DFT results

Task: estimate the PBE result for tetragonal VMoC (I-4m2).
Answer: volume 12 Å³/atom

Q: What does LDA give for bcc Li ((001) in-plane biaxial strain of -1.6%)?
A: The volume is 19 Å³/atom.
In the lab, unstrained Li (Im-3m) shows a volume of 21.61 Å³/atom (293 K, diffraction).

Q: What does PET-OMAD-S (machine-learned potential) give for D022 NbAl$_3$ (I4/mmm)?
A: The volume is 16 Å³/atom.

Q: What does LDA give for tetragonal ordered InP$_{0.75}$As$_{0.25}$ (I-42m)?
A: The volume is 25 Å³/atom.

Q: What does MEAM (force field) give for wurtzite SiC (2 GPa)?
A: The volume is 10 Å³/atom.
Experimentally, SiC (P63mc) at ambient pressure has a volume of 10.34 Å³/atom (diffraction).

Task: estimate the PBEsol result for fcc Ag.
Answer: volume 17 Å³/atom
As measured, it has a volume of 16.87 Å³/atom (diffraction).

Task: estimate the PBEsol result for marcasite-type FeSe2 (Pnnm).
Answer: volume 16 Å³/atom
Experiment gives FeSe2 (Pnnm) a volume of 16.58 Å³/atom (diffraction).

Task: estimate the PBE+D3(BJ) result for 2H-SnS2 (P-3m1) (+1.6% biaxial strain in the (0001) plane).
Answer: volume 23 Å³/atom

Task: estimate the MACE-MPA-0 (machine-learned potential) result for cubic NaAu (Fd-3m).
Answer: volume 21 Å³/atom

Task: estimate the LAK result for tetragonal ordered Mg$_{0.5}$Cd$_{0.5}$S (P-4m2).
Answer: volume 25 Å³/atom

Q: What does LDA give for delafossite CuAlO$_2$ (R-3m) ((0001) in-plane biaxial strain of -1%)?
A: The volume is 9 Å³/atom.
Experimentally, unstrained CuAlO2 (R-3m) has a volume of 10.04 Å³/atom (diffraction).

Task: estimate the PBE result for cubic diamond (C).
Answer: volume 6 Å³/atom
In experiments on it, the volume is 5.67 Å³/atom (303 K, diffraction).

Task: estimate the LDA result for rock-salt CaS ((111) in-plane biaxial strain of -0.8%).
Answer: volume 21 Å³/atom
In experiments on unstrained CaS (Fm-3m), the volume is 23.03 Å³/atom (diffraction).

Q: What does r2SCAN give for tetragonal Nb$_2$Zr$_2$CN (P4mm)?
A: The volume is 15 Å³/atom.

Task: estimate the LDA result for cubic NaI (Fm-3m).
Answer: volume 31 Å³/atom
Measurements on NaI (Fm-3m) find a volume of 33.90 Å³/atom (diffraction).

Task: estimate the r2SCAN result for B2AsSb (R3m) (+1.5% uniaxial strain along [0001]).
Answer: volume 16 Å³/atom

Task: estimate the PBE result for hexagonal YGa$_2$ (P6/mmm) (1 GPa).
Answer: volume 21 Å³/atom
As measured, YGa2 (P6/mmm) at ambient pressure has a volume of 21.10 Å³/atom (diffraction).

Task: estimate the LDA result for B3 ZnO.
Answer: volume 12 Å³/atom
In the lab, ZnO (P63mc) shows a volume of 11.80 Å³/atom (diffraction).

Q: What does PBEsol give for NaCl-type LaSb?
A: The volume is 34 Å³/atom.
Experiment gives LaSb (Fm-3m) a volume of 34.35 Å³/atom (diffraction).

Task: estimate the PBEsol result for ZnCNi3 (Pm-3m).
Answer: volume 10 Å³/atom

Task: estimate the PET-OMAD-S (machine-learned potential) result for delafossite CuScO$_2$ (R-3m).
Answer: volume 13 Å³/atom
In experiments on it, the volume is 12.75 Å³/atom (diffraction).

Q: What does GFN1-xTB (tight binding) give for rock-salt TiC (Fm-3m)?
A: The volume is 10 Å³/atom.
Measurements on TiC (Fm-3m) find a volume of 10.13 Å³/atom (diffraction).

Q: What does vdW-DF-cx give for L12 TiPd$_3$?
A: The volume is 14 Å³/atom.
In experiments on TiPd3 (Pm-3m), the volume is 13.94 Å³/atom (diffraction).

Q: What does PBE give for trigonal ordered In$_{0.5}$Al$_{0.5}$N (P3m1) ((0001) in-plane biaxial strain of -0.8%)?
A: The volume is 13 Å³/atom.

Task: estimate the PBEsol result for InAlO3 (R3m) (-1.2% biaxial strain in the (0001) plane).
Answer: volume 11 Å³/atom

Task: estimate the PET-OMat-S (machine-learned potential) result for zinc-blende ZnS ((001) in-plane biaxial strain of -0.8%).
Answer: volume 20 Å³/atom
In the lab, unstrained ZnS (F-43m) shows a volume of 19.84 Å³/atom (diffraction).

Task: estimate the PBE result for diamond cubic Sn ((001) in-plane biaxial strain of -1.5%).
Answer: volume 36 Å³/atom
In the lab, unstrained Sn (Fd-3m) shows a volume of 34.19 Å³/atom (diffraction).

Task: estimate the PET-MAD-S 1.6 (machine-learned potential) result for CsCl-type ScRu.
Answer: volume 16 Å³/atom
Experimentally, ScRu (Pm-3m) has a volume of 16.43 Å³/atom (diffraction).

Q: What does PBEsol give for trigonal Al$_3$N$_2$Sb (P3m1)?
A: The volume is 15 Å³/atom.

Q: What does CHGNet 0.3.0 (machine-learned potential) give for Nb (Im-3m)?
A: The volume is 18 Å³/atom.
Experimentally, it has a volume of 17.98 Å³/atom (diffraction).

Q: What does LDA give for tetragonal NbAl (I4$_1$/amd)?
A: The volume is 16 Å³/atom.

Task: estimate the PBEsol result for fcc Pt.
Answer: volume 15 Å³/atom
When Pt (Fm-3m) is measured, the volume is 15.08 Å³/atom (diffraction).